Calculated properties

Sn7HfMg8Ag8K8O32 in #1
functional: r2SCAN+rVV10
V/N: 13 A^3/atom

Al3NbTa2B12 in #191
functional: r²SCAN
V/N: 9 A^3/atom

Pt2RuSb2As2Te2 in #61
functional: r2SCAN+rVV10
V/N: 21 A^3/atom

Ga5V2 in #127
functional: r2SCAN+rVV10
V/N: 15 A^3/atom
observed: volume 15.47 Å³/atom (diffraction)

CaSc8SiS10 in P1
functional: r²SCAN
V/N: 20 A^3/atom

PbBiO5N in #20
functional: HSE06
V/N: 15 A^3/atom

Hf8Tl3Pb3B4Bi2 in #25, spin polarisation off
functional: r2SCAN+rVV10
V/N: 21 A^3/atom

Rh5Bi8 in P-1
functional: r2SCAN+rVV10
V/N: 24 A^3/atom

W16C16H in #42, spin polarisation off
functional: r²SCAN
V/N: 10 A^3/atom

Bi2Se3 in #163
functional: vdW-DF3-opt2
V/N: 30 A^3/atom
observed: Bi2Se3 (R-3m): volume 28.38 Å³/atom (diffraction)

CuH2S4 in C2/m
functional: r2SCAN+rVV10
V/N: 16 A^3/atom

CuLiO2 in #2, spin polarisation off
functional: r2SCAN+U+rVV10
V/N: 9 A^3/atom

wurtzite BeS
functional: HSE06+D3
V/N: 14 A^3/atom

ScTiRu4AlSi in P4/mmm
functional: r²SCAN
V/N: 14 A^3/atom

Ca4Li4Si2S5 in #166
functional: r²SCAN
V/N: 20 A^3/atom

Nb8SrO14 in #55
functional: r²SCAN
V/N: 12 A^3/atom
observed: volume 12.34 Å³/atom (diffraction)

Na2Ta4O11 in R-3c, no spin
functional: r2SCAN+U
V/N: 12 A^3/atom
observed: Na2Ta4O11 (R-3c): volume 11.92 Å³/atom (293 K, diffraction)

SnCu12Sr5Si6Se24 in #5
functional: r2SCANh
V/N: 23 A^3/atom

MoB2S4 in P3m1
functional: r2SCAN+rVV10
V/N: 16 A^3/atom

ReSm2BC in #62
functional: r²SCAN
V/N: 19 A^3/atom

WBa2O2N2 in #14
functional: r²SCAN
V/N: 19 A^3/atom

CdMgSeS in #156
functional: r2SCAN+rVV10
V/N: 25 A^3/atom

Al2V4O9 in P-3c1
functional: HSE06
V/N: 10 A^3/atom

Ca3LiSiS3 in #217
functional: r²SCAN
V/N: 22 A^3/atom

Ta2La5O12 in #12
functional: PBE0
V/N: 16 A^3/atom

Bi3SbS6 in Cm
functional: r2SCAN+D4
V/N: 27 A^3/atom

Ca2HfTiO6 in P21/c
functional: r²SCAN
V/N: 12 A^3/atom

Pb3Zr6C4 in #160
functional: r²SCAN
V/N: 18 A^3/atom

PbPd3H in #221
functional: r²SCAN
V/N: 14 A^3/atom

TiSc2O5 in #36
functional: r²SCAN
V/N: 12 A^3/atom

AlPd2O6 in #136
functional: r²SCAN
V/N: 10 A^3/atom

TiY2NaO5Cl in #129
functional: r2SCAN+rVV10
V/N: 14 A^3/atom